Simulation summary

Within r²SCAN, Rb4Ge(P2S6)2 in C2/c is found to have a lattice constant a of 12.509 Å, a lattice constant b of 8.191 Å, a lattice constant c of 23.909 Å and a cell angle β of 100.91 degrees.

kyawthuite (BiSbO4) in C2/c was studied in HSE06, where its lattice constant a equals 12.047 Å, its lattice constant b equals 4.900 Å, its lattice constant c equals 5.541 Å and its cell angle β equals 103.67 degrees. When BiSbO4 (C2/c) is measured, b = 4.878 Å (single crystal, single-crystal XRD, on the paper's own axes).